Calculated properties

pyrochlore Y2Mo2O7 by HSE06 => atomic volume 12.2 Å^3/atom; vs lab value: volume 12.17 Å³/atom (diffraction)
Zr2PTe2 [P-3m1] by r2SCAN+rVV10 => atomic volume 25.6 Å^3/atom
NaCrSi2O6 [C2/c] by r2SCAN+U => atomic volume 10.5 Å^3/atom; vs lab value: volume 10.50 Å³/atom (297 K, diffraction)
GeReF8 [P4/mmm] by r2SCAN => atomic volume 12.2 Å^3/atom
AgSbS2 [Cc] by r2SCAN => atomic volume 23.1 Å^3/atom; vs lab value: volume 23.17 Å³/atom (diffraction)
BPH3F5 [P21/m] by r2SCAN+D4 => atomic volume 10.6 Å^3/atom
NaMnF4 [C2/c] by HSE06 => atomic volume 13.7 Å^3/atom; vs lab value: NaMnF4 (P21/c): volume 12.81 Å³/atom (diffraction)
ZrTe3 [P21/m] by vdW-DF-cx => atomic volume 28.3 Å^3/atom; vs lab value: volume 28.95 Å³/atom (293 K, diffraction)
MgIrSb [F-43m] by PBE => atomic volume 20.6 Å^3/atom
CrV2O4 [I41/amd] by r2SCAN => atomic volume 10.4 Å^3/atom
SrCo5P3 [Cmcm] by r2SCAN => atomic volume 13.1 Å^3/atom
LaSnSbP [P4/nmm] by PBE => atomic volume 30.1 Å^3/atom
half-Heusler TaFeSb by r2SCAN+rVV10 => atomic volume 17.1 Å^3/atom
Tl2CoI4 [P21/m] by r2SCAN+U+rVV10 => atomic volume 38.6 Å^3/atom
W2CuAl2 [I4/mmm] by r2SCAN => atomic volume 14.7 Å^3/atom
V3Fe2RuSb3 [Imm2] by r2SCAN+rVV10 => atomic volume 16.9 Å^3/atom
RbBeP [Cmcm] by r2SCAN+rVV10 => atomic volume 28.1 Å^3/atom
CsBa2InPa2O9 [Amm2] by r2SCAN => atomic volume 16.7 Å^3/atom
FeVSiO5 [C2/c] by r2SCAN+U => atomic volume 11.2 Å^3/atom
Ni2Mn2FeF10 [P42/mnm] by r2SCAN+U => atomic volume 12.2 Å^3/atom
TlTaS3 [Pnma] by r2SCAN => atomic volume 23.8 Å^3/atom; vs lab value: volume 22.97 Å³/atom (diffraction)
PtPoO4 [P21/m] by r2SCAN+rVV10 => atomic volume 14.5 Å^3/atom
GdNiAl [P-62m] by r2SCAN => atomic volume 18.3 Å^3/atom
LiMn6Zn2Ge4 [Amm2] by r2SCAN => atomic volume 15.2 Å^3/atom